Calculations on Rb₂CuNiCl₆ (rubidium copper nickel chloride) in P3̄m1 with HSE06 yield a largest spin moment on one atom of 1.646 μB.
Calculations on Ba2LaAcO4Br2 in Amm2 with r²SCAN yield a density of 5.788 g/cm³, a mean distance to the nearest neighbour of 2.648 Å, a lattice constant a of 6.003 Å, a lattice constant b of 6.003 Å, a lattice constant c of 13.76 Å and a mean distance from the Br site to its 22 nearest neighbours of 4.023 Å.
With rVV10, we obtain for carbon dioxide-I (at 2 GPa) a volume of 12.4 Å³ per atom. In the lab, CO2 (Pa-3) at ambient pressure shows a volume of 14.82 Å³/atom (150 K, diffraction).
Calculations on C₁₀H₁₈Br₂N₄S₂Sn in P1̄ (at 6 GPa) with PET-OMAD-S+D3(BJ) (machine-learned potential) (remark: without LO-TO splitting) yield a top optical phonon of 3232 cm⁻¹.